First-principles data

orthorhombic zinc monoantimonide (Pbca) by AM05 → computed bandgap 0.0 eV [experimental value: band gap 0.56 eV (orthorhombic, 0 K)]
NaH3Se2O6 (sodium trihydrogen selenite) (P2_1/c) by HSE06+D3 → unit-cell parameter a 5.747 Å, lattice parameter b 4.761 Å, cell length c 11.532 Å, β 118.55 °
LaV2Al20 (Fd-3m) by B3LYP → volume per atom 17 A^3/atom [experimental value: volume 16.99 Å³/atom (diffraction)]
Li2MoO3(TeO3) (P21/c) by RPBE → ΔEf -1.7 eV atom⁻¹
rutile-type manganese(II) fluoride by AM05 → second-order elastic constant C33 154 GPa, second-order elastic constant C44 26.2 GPa, second-order elastic constant C66 63.9 GPa [experimental value: C33 162.8 GPa (rutile, single crystal, ultrasonic light diffraction), C44 30.9 GPa (295 K, average of earlier room-temperature measurements), C66 69.7 GPa (295 K, average of earlier room-temperature measurements)]
LiGaO2 (Pna21) by HSE06+D3 → volume per atom 10 A^3/atom [experimental value: volume 10.75 Å³/atom (diffraction)]
marcasite-type ruthenium diphosphide (Pnnm) by LAK → unit-cell parameter a 5.143 Å, lattice parameter b 5.961 Å, cell length c 2.925 Å [experimental value: a = 5.117, b = 5.891, c = 2.871 Å (diffraction, on the paper's own axes)]
GdPt (Pnma), with r2SCAN cell and atomic positions by RPA → ΔEf -1.2 eV atom⁻¹ [experimental value: formation enthalpy -218.6 kJ/mol, or -1.133 eV/atom (powder, direct synthesis calorimetry)]
filled skutterudite CeFe4P12 (Im-3) by rev-vdW-DF2 → polycrystalline shear modulus G 136 GPa, polycrystalline elastic modulus E 319 GPa, ν (polycrystalline) 0.173, second-order elastic constant C11 359 GPa, second-order elastic constant C12 64.4 GPa, second-order elastic constant C13 64.4 GPa
luberoite (Pt5Se4) by r²SCAN-L → volume per atom 19 A^3/atom [experimental value: volume 18.35 Å³/atom (diffraction)]
alpha-phosphorus sesquisulfide by r2SCAN → volume per atom 27 A^3/atom [experimental value: volume 24.29 Å³/atom (diffraction)]
Cs2CuNbSe4 (Fddd) by HSE06+D3 → unit-cell parameter a 5.747 Å, lattice parameter b 14.174 Å, cell length c 24.649 Å [experimental value: a = 5.804, b = 14.486, c = 25.418 Å (293 K, diffraction, on the paper's own axes)]